DFT results

| Crystal | Space group | Case | Theory | Remark | Result | measured |
|---|---|---|---|---|---|---|
| ZrTaSi4 | Pmma, No. 51 | - | SevenNet-0 (machine-learned potential) | - | lowest ω_opt(Γ) (< 0 if imaginary) 38.96 cm⁻¹ | - |
| Hf4Zr3N7 | R-3m, No. 166 | - | PET-OMAD-S (machine-learned potential) | - | G_H 146.1 GPa; VRH Young's modulus 368.0 GPa; elastic stiffness c11 436.7 GPa; elastic stiffness c12 140.2 GPa; elastic stiffness c13 188.2 GPa; elastic stiffness c33 384.0 GPa | - |
| Ta4GeC3 | P-43m | - | r2SCAN meta-GGA | - | volume per atom 16 Å^3/atom | - |
| Ba3SiS | Pm-3m | - | DFT (PBE) | doubtful | polycrystalline P-wave velocity 3.610 km s⁻¹; polycrystalline shear wave velocity 2.055 km s⁻¹; Debye temperature from elastic constants 194.6 K | - |
| Ti2Nb3N5 | R-3m, No. 166 | - | DFT (PBE) | - | volume per atom 10 Å^3/atom | - |
| ZrWS4 | P2/m, No. 10 | P = 1 GPa | rev-vdW-DF2 | - | D(E) averaged from about 0.2 eV below to about 0.2 eV above E_F 0.520 states/eV per atom | - |
| CrFeAlSb | P21, No. 4 | [001] axis strained uniaxially by +2% | DFT (PBE) | - | cell length a 4.883 angstrom; b 5.034 angstrom; unit cell dimension c 5.044 angstrom; ρ 6.871 g/cm3; mean nearest-neighbor separation 2.545 angstrom; shortest Cr nearest-neighbour distance 2.607 angstrom | - |
| PtPdTe2Se2 | Pm, No. 6 | P = 1.5 GPa | DFT (PBE) | - | D(E) averaged from about 0.2 eV below to about 0.2 eV above E_F 0.421 states/eV per atom | - |
| HfTiNbN3 | P-3m1 | P-3m1 order with 0% unlike pairs | r2SCAN meta-GGA | - | D(E) averaged from about 0.4 eV below to about 0.4 eV above E_F 0.388 states/eV per atom; energy per atom referenced to the P3m1 atomic arrangement 13.33 meV per atom | - |
| PbMgSeTe | P3m1, No. 156 | P = 4.5 GPa | WC | - | volume per atom 30 Å^3/atom | - |
| LiAg3Br4 | C2/m, No. 12 | - | HSE06 hybrid DFT | - | calculated band-gap energy 2.6 eV | - |
| TiVWN3 | P3m1, No. 156 | - | DFT (PBEsol) | - | D(E) averaged from about 0.2 eV below to about 0.2 eV above E_F 0.506 states/eV per atom | - |
| W2SiN | P4/mmm, No. 123 | - | DFT (PBEsol) | - | D(E) averaged from about 0.2 eV below to about 0.2 eV above E_F 0.750 states/eV per atom; mean magnitude of the group velocity on the Fermi surface 4.385 10⁵ m/s | - |
| ordered Si0.5Ge0.5 | Pmma, No. 51 | shear strain of +5.4% between the [010] and [100] directions | MACE-MPA-0 (machine-learned potential) | - | lowest ω_opt(Γ) (< 0 if imaginary) 106.6 cm⁻¹ | - |
| BaSnNb2O6 | P4/mmm, No. 123 | -1% biaxial strain parallel to (001) | DFT (PBEsol) | doubtful | strain energy 3.703 meV per atom | - |
| Al3B5N8 | Pmm2 | - | PBE0 | - | calculated band-gap energy 4.9 eV | - |
| MoPtSi | F-43m | - | MACE-MPA-0 (machine-learned potential) | - | polycrystalline P-wave velocity 4.766 km s⁻¹; polycrystalline shear wave velocity 1.331 km s⁻¹; Debye temperature from elastic constants 176.1 K | - |
| MgO | P63mc, No. 186 | - | DFT (PBE) | without LO-TO splitting | ω_max(Γ) 637 cm⁻¹ | MgO (rocksalt, Fm-3m): highest zone-centre phonon = 396 cm⁻¹ (single crystal, 300 K, infrared spectroscopic ellipsometry) |
| TaWCr2P4 | Amm2, No. 38 | shear strain of +2.25% between the [100] and [010] directions | PET-OMat-S (machine-learned potential) | - | strain energy 3.771 meV per atom; shear component of the stress tensor 3.822 GPa | - |
| HfNbN2 | P-6m2, No. 187 | - | PET-OMat-S (machine-learned potential) | - | G_H 149.8 GPa; VRH Young's modulus 383.0 GPa; elastic stiffness c11 515.7 GPa; elastic stiffness c12 180.8 GPa; elastic stiffness c13 167.7 GPa; elastic stiffness c33 529.8 GPa | - |
| GeSb2Se4 | - | sheet | DFT (PBE) | doubtful | E_vac − E_VBM 4.9 eV | - |
| ordered Si2.5Ge0.5C2 | Cm, No. 8 | shear strain of +6.75% between the [100] and [010] directions | PET-OMat-S (machine-learned potential) | - | strain energy 16.45 meV per atom; shear component of the stress tensor 6.100 GPa | - |
| rock-salt ScN | Fm-3m, No. 225 | - | WC | - | volume per atom 11 Å^3/atom | volume = 10.94 Å³/atom (diffraction) |
| PtInAl | F-43m, No. 216 | +1.2% biaxial strain parallel to (001) | DFT-LDA | without LO-TO splitting | ω_max(Γ) 237 cm⁻¹ | - |
| cubic spinel NiRh2O4 | - | - | DFT (PBEsol) | not the ground state | volume per atom 11 Å^3/atom | - |
| LiNbO3-type MnSnO3 | - | P = 2.5 GPa | r2SCAN meta-GGA | - | maximum local spin moment 4.514 Bohr magnetons | - |
| Ge3As4 | P63/m, No. 176 | - | DFT (PBE) | - | ρ 4.416 g/cm3; mean nearest-neighbor separation 2.507 angstrom; cell length a 10.47 angstrom; unit cell dimension c 4.097 angstrom; avg. NN distance at the As site (3 neighbors) 2.520 angstrom | - |
| zinc-blende ZnS | - | [111] axis strained uniaxially by +2% | GW (G0W0 from PBE) | - | calculated band-gap energy 3.2 eV | unstrained ZnS (zincblende, F-43m): band gap = 3.7 eV (300 K) |
| ZnCd2 | I4/mcm, No. 140 | - | DFT (PBE) | - | D(E) averaged from about 0.2 eV below to about 0.2 eV above E_F 0.299 states/eV per atom | - |
| ordered CdTe0.5Se0.5 | P-4m2, No. 115 | -1.5% biaxial strain parallel to (001) | PBEsol+D3(BJ) | - | lowest ω_opt(Γ) (< 0 if imaginary) 25.36 cm⁻¹ | - |
| NaMo6Se8 | R-3, No. 148 | P = 8 GPa | GFN1-xTB (tight binding) | - | D(E) averaged from about 0.4 eV below to about 0.4 eV above E_F 0.707 states/eV per atom | - |
| HfTi2VO8 | Cm, No. 8 | - | PBE+U | doubtful | direction-averaged hole mass m_h (harmonic mean) 2.245 mₑ | - |